When ordered MoSSe₀.₅Te₀.₅ in Cm, no. 8 (under biaxial strain of +1% in the (100) plane) is calculated with SG4, the calculated VBM–CBM gap is 0.57 eV. We ran HSE06 on Rb₂PdH₆ in Fm3̄m, no. 225 (ε_[110] = +1.6%, uniaxial) and found that its calculated VBM–CBM gap is 4.50 eV. We ran TASK on Li4AgBr5 in R3m and found that its calculated VBM–CBM gap is 4.20 eV. We ran rev-vdW-DF2 on Nb₃TiC₂Ge₂ in P3m1, no. 156 and found that its calculated VBM–CBM gap is 0.00 eV. When ordered Ga₀.₂₅Al₀.₇₅As in P4̄3m, no. 215 (under biaxial strain of +3% in the (001) plane) is calculated with optB86b-vdW, the calculated VBM–CBM gap is 0.78 eV. Experiment gives unstrained Ga0.25Al0.75As (alloy, F-43m) a band gap of 2.0 eV (300 K, indirect, Schottky barrier photoresponse). When MgTe in F4̄3m, no. 216 (ε_[110] = -2%, uniaxial) is calculated with HSE06, the calculated VBM–CBM gap is 3.19 eV. When unstrained MgTe (F-43m) is measured, the band gap is 3.5 eV (quoted in the Experimental column of Table 1). When Ta₃Ti₂ in I4/mmm, no. 139 is calculated with HSE06, the calculated VBM–CBM gap is 0.00 eV. We ran AM05 on SrOs₂O₆ in P3̄1m, no. 162 (remark: doubtful: so small a gap may close between the k-points) and found that its calculated VBM–CBM gap is 0.06 eV. When ordered BeTe₀.₂₅Se₀.₇₅ in Amm2, no. 38 is calculated with GW (G₀W₀@HSE06), the calculated VBM–CBM gap is 3.71 eV. When Rb3WO3F3 in R3 is calculated with HSE06, the calculated VBM–CBM gap is 6.22 eV. We ran GFN1-xTB (tight binding) on ordered Ge₀.₆₂₅Si₀.₃₇₅ in Pm, no. 6 (under biaxial strain of +2.4% in the (001) plane) (remark: doubtful: the gap is so narrow that the bands may be crossed or inverted) and found that its calculated VBM–CBM gap is 0.12 eV. We ran optB88-vdW on Sc₃Ti₃In₂ in Amm2, no. 38 and found that its calculated VBM–CBM gap is 0.00 eV.